Computed values

PBEsol run on hcp Ni, +1.6% strain along [11̄00], no Poisson relaxation finished: calculated E_gap = 0.00 eV [expt.: unstrained Ni (Fm-3m): band gap = 0 eV (a metal, no gap)]
PBEsol run on HfCd₂ (space group P6₃/mmc), biaxial ε∥ = +2%, (0001) plane finished: out-of-plane strain normal to (0001) = -1.527 %
HSE06@PBE run on InS, two-dimensional structure, biaxially strained in plane by +3% finished: EA = 4.53 eV
CHGNet 0.3.0+D3(BJ) (machine-learned potential) run on zinc-blende CdTe (space group F4̄3m), in the unit cell of HgTe (remark: without LO-TO splitting) finished: maximum zone-center phonon frequency (no LO-TO splitting) = 122 cm^-1 [expt.: unstrained CdTe (F-43m): highest zone-centre phonon = 141 cm⁻¹ (Raman scattering)]
PBE run on Cd₆S₃Se₂Te (space group P3m1), biaxial ε∥ = -1.5%, (0001) plane finished: out-of-plane strain normal to (0001) = 1.265 %
PBEsol run on MgZnO₂ (space group P3m1) finished: volume per atom = 11.8 Å^3/atom
PBE run on Sn₂STe, two-dimensional structure, biaxially strained in plane by +2% finished: calculated E_gap = 0.78 eV
PBE+U run on MnFeIr₂O₆ (space group C2/m) finished: maximum local spin moment = 4.580 Bohr magnetons
TPSS run on BaSrSnTiO₆ (space group Pmm2) finished: electron band mass = 0.52 m_e
MS2 run on cubic CsPbCl₃ finished: bulk elastic modulus = 25 GPa [expt.: bulk modulus = 20.5 GPa (cubic perovskite, single crystal, 323 K, adiabatic, Hill average from single-crystal elastic constants, ultrasonic pulse)]
PBE run on RhBi (space group P6₃/mmc), in the unit cell of PtBi finished: average nearest-neighbor distance = 2.847 angstrom, average Rh-site bond length (8 nearest neighbors) = 2.880 angstrom
MACE-MPA-0 (machine-learned potential) run on Mo₂Cr (space group P3̄m1) finished: volume per atom = 15.1 Å^3/atom
PBEsol run on BiSbSeTe₂, two-dimensional structure, biaxially strained in plane by +0.5% finished: energy relative to the unstrained structure = 0.379 meV per atom, mean in-plane stress (σxx + σyy)/2 (negative in compression) = 0.398 N/m
PBEsol run on Gd₂Au₂GaP (space group P6̄m2) finished: enthalpy of formation = -0.88 eV atom⁻¹
RPBE run on LiCaPb₂ (space group F4̄3m) finished: min. optical phonon freq. at Γ (imag. as negative) = 59.25 cm^-1
PET-OMat-S (machine-learned potential) run on Cd3ZnTe2Se2 (space group Cmm2), -0.5% biaxial strain in the (010) plane finished: volume per atom = 31.1 Å^3/atom
PBE+D3(BJ) run on AgCuO (space group Cmcm), +3% biaxial strain in the (100) plane, other dimensions held finished: directionally averaged hole effective mass (harmonic mean) = 0.948 m_e
PBEsol run on Pd₂TeSe₃ (space group P2₁), uniaxial strain ε = +1% along [001] finished: density of states N(E) averaged over approximately EF ± 0.4 eV = 0.562 states/eV per atom, energy relative to the unstrained structure = 0.326 meV per atom, tension-positive uniaxial stress = 0.535 GPa
MACE-MPA-0 (machine-learned potential) run on SnSi₃O₈ (space group Immm), biaxial ε∥ = +1.5%, (010) plane finished: energy relative to the unstrained structure = 7.662 meV per atom, average in-plane stress (tensile positive) = 8.598 GPa
PBEsol run on AlGaO₃ (space group R3c), +1% strain along [0001], no Poisson relaxation finished: average nearest-neighbor distance = 1.892 angstrom, d_min(O–first shell) = 1.884 angstrom, longest center-to-vertex distance in the O coordination polyhedron = 2.098 angstrom
LDA run on Mg₂CuCd (space group Fm3̄m) finished: enthalpy of formation = -0.07 eV atom⁻¹
PBEsol run on Fe₂CoPd (space group Cmmm), biaxial ε∥ = -1%, (010) plane finished: net spin moment = 1.84 μB per atom
HSE06 run on Pb₂HfTiO₆ (space group Pmm2), biaxial ε∥ = -0.5%, (001) plane finished: calculated smallest direct gap = 3.659 eV
PBE run on LaZn3Si2 (space group P6/mmm) finished: mass per unit volume = 5.861 g/cm^3, average nearest-neighbor distance = 2.702 angstrom, a-axis lattice constant = 5.626 angstrom, unit cell dimension c = 4.044 angstrom, average Zn-site bond length (4 nearest neighbors) = 2.593 angstrom
PBE run on Y2TaAsO8 (space group Cm), -2% biaxial strain in the (100) plane finished: a-axis lattice constant = 15.13 angstrom, b lattice parameter = 3.730 angstrom, unit cell dimension c = 5.215 angstrom, mass per unit volume = 6.347 g/cm^3, average nearest-neighbor distance = 1.947 angstrom, d_min(O–first shell) = 1.739 angstrom
PBE run on GeSiO4 (space group P63), -1.5% biaxial strain in the (0001) plane finished: electron band mass = 0.55 m_e
PBE0@PBE run on H₂TeO₄ (space group P2₁2₁2₁), biaxial ε∥ = -2.25%, (001) plane finished: calculated E_gap = 4.31 eV
MACE-MPA-0+D3(BJ) (machine-learned potential) run on BaPbHfZrO₆ (space group Pmmm), uniaxial strain ε = -2% along [010] finished: volume per atom = 14.5 Å^3/atom
HSE06@PBE run on Cs₂CdSnCl₆ (space group P4/mmm) finished: calculated E_gap = 0.84 eV
GFN1-xTB (tight binding) run on HfSi4C5 (space group Cm) finished: Voigt–Reuss–Hill shear modulus = 86.76 GPa, VRH-averaged elastic modulus E = 223.5 GPa, polycrystalline Poisson's ratio ν (Hill average) = 0.288, vL (polycrystal) = 7.805 km s⁻¹, transverse acoustic velocity vT in polycrystalline form = 4.257 km s⁻¹
r2SCAN run on TiTaSi₂ (space group P6̄m2) finished: density of states N(E) averaged over approximately EF ± 0.2 eV = 0.374 states/eV per atom, average Fermi velocity = 7.346 10⁵ m/s
PBEsol run on rock-salt RbI (space group Fm-3m) finished: mass per unit volume = 3.627 g/cm^3, average nearest-neighbor distance = 3.650 angstrom, a-axis lattice constant = 7.300 angstrom, average I-site bond length (6 nearest neighbors) = 3.650 angstrom [expt.: density = 3.55 g/cm³ (cubic, 298 K), a = 7.34 Å (298 K)]